crystal; symmetry; lab value; theory; result
CsAu(CN)2; R-3m; -; HSE06; calculated minimum direct band gap 3.97 eV
Li10Cu2BN5; R-3m; -; HSE06; "calculated minimum direct band gap 1.05 eV; ρ 2.57 g/cm³"
TiBAsO6; P1; -; HSE06; "calculated minimum direct band gap 5.77 eV; ρ 3.30 g/cm³; energy above the convex hull of competing phases 45 meV atom⁻¹"
Tl2PdBr5Cl; Cm; -; HSE06; calculated minimum direct band gap 1.31 eV
RbBiO2; R-3m; -; HSE06; calculated minimum direct band gap 2.69 eV
CdPt3O6; Cmmm; -; HSE06; "calculated minimum direct band gap 1.24 eV; ρ 11.39 g/cm³"
ZrIrSb; F-43m; smallest direct gap 1.9 eV (powder, diffuse reflectance); HSE06; calculated minimum direct band gap 2.57 eV
RaMgAcTaO6; P42/mmc; -; HSE06; calculated minimum direct band gap 5.32 eV
Ta3SI7; P6_3mc; -; r2SCAN+rVV10; calculated minimum direct band gap 0.78 eV
cubic Rb2PtI6; -; optical gap 1.33 eV (powder); HSE06; calculated minimum direct band gap 1.21 eV
Mn2Zn2As2Te; I-4m2; -; HSE06; calculated minimum direct band gap 1.29 eV
FrFeSe2; C2/c; -; r2SCAN+rVV10; calculated minimum direct band gap 1.42 eV
(H3O)GeF5; P2_1; -; HSE06; calculated minimum direct band gap 7.94 eV
half-Heusler YNiBi; -; -; HSE06; calculated minimum direct band gap 1.19 eV
Cs2AgSbF11; P1; -; r²SCAN; calculated minimum direct band gap 1.54 eV
ordered Ba0.5Ca0.5B2O4; C2; -; HSE06; calculated minimum direct band gap 6.65 eV
PbHgF4; I4_1/amd; -; HSE06; calculated minimum direct band gap 3.97 eV
Cs2PdAs2; Cmcm; -; r2SCAN+rVV10; calculated minimum direct band gap 1.08 eV
Tl3TaS4; I-43m; optical gap 2.6 eV (optical transmittance edge); HSE06; calculated minimum direct band gap 3.37 eV
Ac3BiTe6; R-3c; -; HSE06; calculated minimum direct band gap 1.53 eV
CaZnF4; I4_1/a; -; HSE06; calculated minimum direct band gap 7.84 eV
CsTlSe; C2/m; -; GGA-PBE; calculated minimum direct band gap 1.61 eV
SiH5F3; P1; -; r2SCAN+D3; calculated minimum direct band gap 7.11 eV
CdGaAlTe4; I-4; -; HSE06; calculated minimum direct band gap 2.39 eV
Ra2BaWO6; C2/m; -; HSE06; calculated minimum direct band gap 4.25 eV
ScSbO3; P6_3mc; -; HSE06; calculated minimum direct band gap 4.08 eV
AgAlSiTe4; I-4; -; r²SCAN; calculated minimum direct band gap 0.84 eV
K2CO3; Fmm2; -; r²SCAN; calculated minimum direct band gap 3.93 eV
CsAcPo2; R3m; -; HSEsol; "calculated minimum direct band gap 2.56 eV; ρ 6.80 g/cm³"
Cs2CuAuSe6; C2; -; HSE06; calculated minimum direct band gap 1.59 eV
CsCu3O2; P-3m1; -; r²SCAN; calculated minimum direct band gap 1.81 eV
Cs2TiSb2S6; P-3; -; HSE06; calculated minimum direct band gap 1.93 eV